According to DFT-r2SCAN, Rh2Ga2Ge (P-3m1) (on the lattice of Co2Ga2Ge) has a lowest optical-branch frequency at the BZ center (negative for an imaginary mode) of 154.0 cm-1.
According to DFT-r2SCAN, Au3Cu5 (Cmmm) (at a pressure of 9 GPa) has a N(E) within ~0.2 eV of E_F of 0.271 states/eV per atom.
According to GLLB-SC, RuAsSe (P2_1/c) has a calculated E_g of 0.92 eV.
At the DFT (LDA) level, LiSrP (P6_3/mmc) shows a formation energy per atom of -1.06 eV per atom.
According to DFT-r2SCAN, LiY4Zn2Al (R-3m) has an average volume per atom of 23.6 Å3/atom.
According to DFT-PBEsol, Ti2Cr (Cmcm) (at a pressure of 8 GPa) has a calculated E_g of 0.00 eV.
According to DFT-PBEsol, TaAgCo2 (P4/mmm) (lattice fixed to that of TaAgAl2) has a N(E) within ~0.2 eV of E_F of 1.047 states/eV per atom, a mean Fermi velocity ⟨v_F⟩ of 3.582 10⁵ m/s, an isotropically averaged Drude plasma energy of 5.369 eV, an intraband plasma frequency ω_p (E ∥ ab) of 5.860 eV, a Drude plasma frequency for light polarized along c of 4.218 eV and a product of resistivity and electron mean free path, averaged over directions of 7.755 10⁻¹⁶ Ω m².
At the DFT-r2SCAN level, half-Heusler HfRhBi shows a lowest optical-branch frequency at the BZ center (negative for an imaginary mode) of 135.8 cm-1, a lattice thermal conductivity (κ_xx + κ_yy + κ_zz)/3 at 300 K of 11.97 W m-1 K-1 and a κ_l,avg (300 K, no isotope scattering) of 12.03 W m-1 K-1.
According to AM05, 3C-aluminium nitride (under +3.6% shear between [001] and [110]) (remark: without LO-TO splitting) has an ω_max(Γ) of 662 cm-1. As measured, AlN (F-43m) has a highest zone-centre phonon of 646 cm⁻¹ (film, infrared spectroscopic ellipsometry).
At the DFT-r2SCAN level, RhCu2In (Cmmm) shows a lattice constant a of 5.365 angstrom, a lattice parameter b of 5.367 angstrom, a unit cell dimension c of 3.940 angstrom, a calculated density of 10.10 g/cc, a ⟨d_NN⟩ of 2.683 angstrom and a mean separation ⟨d⟩ between indium and its 12 closest neighbors of 2.718 angstrom.
According to DFT-PBEsol, SnPtO4 (Cmmm) has a formation energy per atom of -1.11 eV per atom.
At the DFT-r2SCAN level, ScIn3 (I4/mmm) (lattice fixed to that of YIn3) shows an e-ph resistivity at 300 K (I ∥ ab) of 22.17 μΩ cm, a phonon contribution to the c-axis resistivity at 300 K of 19.61 μΩ cm, a dimensionless electron–phonon coupling λ_el-ph of 0.579 and an electronic mean free path ℓ at 300 K of 5.609 nm.
According to rSCAN, Re2Al (I4/mmm) has a calculated E_g of 0.00 eV.
At the DFT-r2SCAN level, ordered In0.5Ga0.5As0.75Sb0.25 (Amm2) shows an average volume per atom of 27.1 Å3/atom.
At the DFT-r2SCAN level, TiPb2O6 (P-31m) (remark: doubtful: two programs disagree under PBEsol) shows a total (electronic + ionic) dielectric constant of 73.4.
According to MS0, Mg5Ga (R32) has a N(E) within ~0.2 eV of E_F of 0.388 states/eV per atom.